Computed values

formula	space group	system	experiment	theory	result
CoTiO3	R-3	-	static permittivity 19.5 (ceramic, at microwave frequency)	r2SCAN, with HSE06's ε∞	total (electronic + ionic) dielectric constant 21
Hg$_{3}$AsS$_{4}$Cl	P6$_{3}$mc, no. 186	-	a = 7.45, c = 9.022 Å (single crystal, 293 K, single-crystal X-ray diffraction)	AM05	unit-cell edge length a 7.435 Å; c 9.828 Å
rocksalt YbS	-	-	a = 5.686 Å (polycrystal, 300 K, X-ray diffraction)	PBEsol	unit-cell edge length a 5.460 Å
cotunnite-type BaI$_{2}$	-	-	volume 42.18 Å³/atom (diffraction)	rev-vdW-DF2	atomic volume 41 A^3/atom
rocksalt SrO	-	-	zone-centre TO phonon 231 cm⁻¹	vdW-DF3-opt2	zone-center TO phonon frequency 213 1/cm
CdO	Fm$\bar{3}$m, no. 225	-	volume 12.95 Å³/atom (diffraction)	PBE	atomic volume 14 A^3/atom
SrGa2S4	Fddd	on the r2SCAN structure	band gap 4.4 eV (orthorhombic)	HSE06 with spin-orbit coupling	calculated E$_{gap}$ 4.0 eV
KSb	P21/c	-	band gap 0.9 eV	r2SCAN	calculated E$_{gap}$ 0.9 eV